Calculated properties

At the DFT-r2SCAN level, rhombohedral NiSi4B28As30 (space group R3m) shows a theoretical minimum vertical gap between the valence and conduction bands of 0.99 eV.

According to DFT-HSE06, monoclinic Hf2TaO5N (space group P21/c) has a theoretical minimum vertical gap between the valence and conduction bands of 4.48 eV, a ρ of 10.35 g/cm³ and a formation energy with respect to competing phases of 30 meV/atom.

At the DFT-HSE06 level, rhombohedral MoSb2O6(SO4)2 (space group R-3) shows a theoretical minimum vertical gap between the valence and conduction bands of 3.73 eV and a theoretical fundamental gap including spin–orbit effects of 3.50 eV.

At the DFT-HSE06 level, orthorhombic BaTeO4 (space group Pbcn) shows a theoretical minimum vertical gap between the valence and conduction bands of 4.27 eV and a theoretical fundamental gap including spin–orbit effects of 4.27 eV.

According to DFT-HSE06, K2ZnSi4 (space group P-4m2) has a theoretical minimum vertical gap between the valence and conduction bands of 2.14 eV, a ρ of 1.61 g/cm³ and a formation energy with respect to competing phases of 128 meV/atom.

At the DFT-HSE06 level, rhombohedral CrGeTe3 (space group R-3) shows a theoretical minimum vertical gap between the valence and conduction bands of 1.34 eV.

At the DFT-HSE06 level, triclinic YSiTe3 (space group P-1) shows a theoretical minimum vertical gap between the valence and conduction bands of 2.37 eV and a theoretical fundamental gap including spin–orbit effects of 1.69 eV.

According to DFT-HSE06, trigonal KBiO3 (space group P-3c1) has a theoretical minimum vertical gap between the valence and conduction bands of 2.82 eV and a ρ of 5.73 g/cm³.

At the DFT-HSE06 level, rhombohedral Cs7K2Ag3As2I6 (space group R-3m) shows a theoretical minimum vertical gap between the valence and conduction bands of 2.34 eV and a theoretical fundamental gap including spin–orbit effects of 2.27 eV.

At the DFT-HSE06 level, rhombohedral SrBiNiTaO6 (space group R3) shows a theoretical minimum vertical gap between the valence and conduction bands of 4.13 eV and a ρ of 8.22 g/cm³.

At the DFT-HSE06 level, cubic K8PdI6 (space group Fm-3m) shows a theoretical minimum vertical gap between the valence and conduction bands of 2.09 eV and a theoretical fundamental gap including spin–orbit effects of 1.75 eV.

According to HSEsol, monoclinic KSH (space group P21/m) has a theoretical minimum vertical gap between the valence and conduction bands of 4.36 eV, a ρ of 1.77 g/cm³ and a formation energy with respect to competing phases of -166 meV/atom. Experimentally, KSH (rhombohedral, R-3m) has a density of 1.69 g/cm³ (directly measured, not from X-rays).

According to DFT-HSE06, tetragonal Mg2SbCl (space group I-42d) has a theoretical minimum vertical gap between the valence and conduction bands of 1.89 eV and a theoretical fundamental gap including spin–orbit effects of 1.56 eV.

According to DFT-HSE06, cubic Cu5Ga3Te6I2 (space group I-43m) has a theoretical minimum vertical gap between the valence and conduction bands of 1.51 eV.

According to DFT-HSE06, TiGeF6 (space group P213) has a theoretical minimum vertical gap between the valence and conduction bands of 4.97 eV and a theoretical fundamental gap including spin–orbit effects of 4.87 eV.

At the DFT-HSE06 level, orthorhombic CdTe (space group Pnnm) shows a theoretical minimum vertical gap between the valence and conduction bands of 1.61 eV. When CdTe (cubic, F-43m) is measured, the band gap is 1.45 eV.

According to DFT-HSE06, Bi6IrO12 (space group R-3) has a theoretical minimum vertical gap between the valence and conduction bands of 1.57 eV.

According to HSE06+D3, orthorhombic MgTe (space group Cmcm) has a theoretical minimum vertical gap between the valence and conduction bands of 3.04 eV, a theoretical fundamental gap including spin–orbit effects of 2.83 eV, a ρ of 3.73 g/cm³ and a formation energy with respect to competing phases of 215 meV/atom. As measured, MgTe (F-43m) has a band gap of 3.6 eV. As measured, MgTe (phase not stated) has a band gap of 3.5 eV (approximate). As measured, MgTe (wurtzite, P63mc) has a density of 3.86 g/cm³ (calculated (X-ray) density).

At the DFT-HSE06 level, orthorhombic SbAsS3 (space group Pnma) shows a theoretical minimum vertical gap between the valence and conduction bands of 2.02 eV and a theoretical fundamental gap including spin–orbit effects of 1.87 eV. Experiment gives SbAsS3 (amorphous) an optical gap of 1.93 eV (film, 298 K, indirect allowed Tauc fit, as-prepared, optical transmission).

At the DFT-HSE06 level, orthorhombic Cu2AsPS4 (space group Pmn21) shows a theoretical minimum vertical gap between the valence and conduction bands of 1.01 eV.

According to DFT-HSE06, GaSi3O3N3 (space group P-6m2) has a theoretical minimum vertical gap between the valence and conduction bands of 2.18 eV.

At the DFT-HSE06 level, trigonal Be4Si3BC3N (space group P3m1) shows a theoretical minimum vertical gap between the valence and conduction bands of 3.77 eV.

According to DFT-HSE06, orthorhombic Y2WO6 (space group P212121) has a theoretical minimum vertical gap between the valence and conduction bands of 5.02 eV and a theoretical fundamental gap including spin–orbit effects of 4.94 eV.

According to DFT-r2SCAN, SiPCl (space group P63) has a theoretical minimum vertical gap between the valence and conduction bands of 3.03 eV.

At the DFT-HSE06 level, ZnTeO4 (space group P21/c) shows a theoretical minimum vertical gap between the valence and conduction bands of 2.70 eV, a theoretical fundamental gap including spin–orbit effects of 2.71 eV, a ρ of 6.29 g/cm³ and a formation energy with respect to competing phases of -19 meV/atom.

At the DFT-HSE06 level, orthorhombic Y3GaO6 (space group Cmc21) shows a theoretical minimum vertical gap between the valence and conduction bands of 5.60 eV, a ρ of 5.44 g/cm³ and a formation energy with respect to competing phases of 6 meV/atom. Experimentally, it has a band gap of 5.49 eV (powder, UV-visible absorption).

According to DFT-HSE06, K2Ge2O5 (space group P21/c) has a theoretical minimum vertical gap between the valence and conduction bands of 4.94 eV and a theoretical fundamental gap including spin–orbit effects of 4.94 eV.

According to DFT-HSE06, rhombohedral CaMgBiI (space group R-3m) has a theoretical minimum vertical gap between the valence and conduction bands of 2.13 eV and a theoretical fundamental gap including spin–orbit effects of 1.27 eV.

According to DFT-HSE06, rhombohedral Al3RhS6 (space group R3) has a theoretical minimum vertical gap between the valence and conduction bands of 2.67 eV and a theoretical fundamental gap including spin–orbit effects of 2.50 eV.

At the DFT-HSE06 level, orthorhombic Mg2SnO4 (space group Pnma) shows a theoretical minimum vertical gap between the valence and conduction bands of 3.63 eV and a theoretical fundamental gap including spin–orbit effects of 3.63 eV.

At the DFT-HSE06 level, normal spinel MgGa2O4 shows a theoretical minimum vertical gap between the valence and conduction bands of 5.15 eV, a theoretical fundamental gap including spin–orbit effects of 5.14 eV, a ρ of 5.22 g/cm³ and a formation energy with respect to competing phases of 17 meV/atom. When MgGa2O4 (Fd-3m) is measured, the density is 5.298 g/cm³ (spinel, X-ray density).

At the DFT-HSE06 level, tetragonal CdBeTe2 (space group P-42c) shows a theoretical minimum vertical gap between the valence and conduction bands of 2.57 eV and a theoretical fundamental gap including spin–orbit effects of 2.32 eV.